Computed values

According to PET-OMat-S+D3(BJ) (machine-learned potential), MgMnTe₂ (P3m1) (remark: not the ground state) has a shear modulus (Hill average) of 9.51 GPa, a Young's modulus (Hill average) of 26.41 GPa, an elastic constant C11 of 54.94 GPa, an elastic constant C12 of 37.04 GPa, an elastic constant C13 of 28.03 GPa and an elastic constant C33 of 57.54 GPa.
According to PBE+D3(BJ), SnWN₂Se₂ (P4mm) has an energy of formation of 0.1 eV per atom.
At the r2SCAN meta-GGA level, AgIn (P3m1) (+0.8% equibiaxial strain in (0001)) shows an energy relative to the unstrained cell of 0.596 meV/atom and a mean in-plane stress, positive in tension of 0.522 GPa.
At the PET-MAD-S 1.6 (machine-learned potential) level, HfGeSi₄N₈ (I4̄) (+1.5% [001] uniaxial strain) shows a volume of 11 Å³ per atom.
At the r2SCAN meta-GGA level, PbHfO₃ (Amm2) shows a lattice constant a of 4.109 Å, a lattice constant b of 5.827 Å, a lattice constant c of 5.923 Å, a density of 10.16 g/cm³, a mean distance to the nearest neighbour of 2.101 Å and a shortest distance from O to its first shell of neighbours of 2.013 Å.
According to PET-OMat-S (machine-learned potential), Ca₂BiBr (P6̄m2) has a lowest optical phonon at the zone centre (negative if imaginary) of 36.51 cm⁻¹.
According to r2SCAN meta-GGA, FeCd13 (C2/m) has a net moment of 0.1 μB per atom.
According to GGA-PBEsol, BaCaZr2O6 (Pmm2) has a volume of 14 Å³ per atom.
According to r2SCAN+D3(BJ), tetragonal BiOBr (+1.5% [100] uniaxial strain) has a volume of 21 Å³ per atom. Experimentally, unstrained BiOBr (P4/nmm) has a volume of 20.64 Å³/atom (diffraction).
At the GGA-PBEsol level, AlBN₂ (P3m1) (at 4 GPa) (remark: without LO-TO splitting) shows a top optical phonon of 1034 cm⁻¹.
At the rSCAN level, ZrTaSi₄ (F222) shows a density of states within about 0.2 eV of the Fermi level of 0.207 states/eV per atom.
At the GGA-PBEsol level, Ga₂NP (P3m1) shows a lattice constant a of 3.503 Å, a lattice constant c of 5.841 Å, a density of 4.935 g/cm³, a mean distance to the nearest neighbour of 2.064 Å, a shortest distance from P to its first shell of neighbours of 2.252 Å and a longest distance from P to its first shell of neighbours of 2.355 Å.
According to r2SCAN meta-GGA, Sn₂ZrTiO₆ (R3m) has a calculated smallest direct gap of 2.502 eV.
According to PET-MAD-S 1.6 (machine-learned potential), SiSn (P6₃mc) (+2% [11̄00] uniaxial strain) has a lowest optical phonon at the zone centre (negative if imaginary) of 52.80 cm⁻¹.
According to PET-OMat-S (machine-learned potential), HCdOCl (P63mc) (-1.2% uniaxial strain along [11-20]) has an energy relative to the unstrained cell of 0.427 meV/atom and a uniaxial stress, positive in tension of -0.716 GPa.
According to SCAN, BaYAgCuO₅ (P4mm) (-0.5% equibiaxial strain in (001)) has a net moment of 0.1 μB per atom.